Crystal	Space group	Method	Result	experiment
ScZrFeCo	F-43m	DFT (r2SCAN)	fractional change in magnetic moment per fractional change in volume 2.48; bulk modulus 113 GPa	-
CoMnGe	Pnma, No. 62	DFT (r2SCAN)	fractional change in magnetic moment per fractional change in volume 0.23; bulk modulus 145 GPa	-
Pt4Ni4Fe	I4/mmm, No. 139	DFT (r2SCAN)	fractional change in magnetic moment per fractional change in volume 0.67; bulk modulus 226 GPa	-
RhAgF5	C2/c, No. 15	DFT (r2SCAN)	fractional change in magnetic moment per fractional change in volume 0.19; bulk modulus 32.5 GPa	-
Sn2CrSe4	Pbam, No. 55	DFT (r2SCAN)	fractional change in magnetic moment per fractional change in volume 0.30	-
Fe2LaSiC	Cmcm, No. 63	DFT (r2SCAN)	fractional change in magnetic moment per fractional change in volume 1.36; bulk modulus 117 GPa	-
Y2Si	C2/m, No. 12	DFT (r2SCAN)	fractional change in magnetic moment per fractional change in volume -0.32; bulk modulus 61.3 GPa	-
Mn2YbSb2	P-3m1, No. 164	r2SCAN+rVV10	fractional change in magnetic moment per fractional change in volume 0.26; bulk modulus 51.0 GPa	bulk modulus = 42.17 GPa (single crystal, single-crystal XRD in a diamond anvil cell)
CaNi2Pt3	P6/mmm	DFT (r2SCAN)	fractional change in magnetic moment per fractional change in volume 5.69; bulk modulus 163 GPa	-
CoMn2V3P6O24	P1, No. 1	r2SCAN+U	fractional change in magnetic moment per fractional change in volume 0.14; bulk modulus 133 GPa	-
Pt9Ni2Mo	P4/mmm, No. 123	DFT (r2SCAN)	fractional change in magnetic moment per fractional change in volume 1.98; bulk modulus 247 GPa	-
FeNi2Pd6	Fmmm	DFT (r2SCAN)	fractional change in magnetic moment per fractional change in volume 0.13; bulk modulus 185 GPa	-
CoMn	Cm, No. 8	DFT (r2SCAN)	fractional change in magnetic moment per fractional change in volume 0.72; bulk modulus 127 GPa	-
Ga2Y6S	P2_1/c, No. 14	DFT (r2SCAN)	fractional change in magnetic moment per fractional change in volume 0.27; bulk modulus 58.5 GPa	-
hexagonal vanadium disilicide	-	DFT (r2SCAN)	fractional change in magnetic moment per fractional change in volume 6.20; bulk modulus 187 GPa	bulk modulus = 167.2 GPa (single crystal, Hill average of measured single-crystal elastic constants)
Ga3ZnY3	C2/m, No. 12	DFT (r2SCAN)	fractional change in magnetic moment per fractional change in volume 0.21; bulk modulus 75.6 GPa	-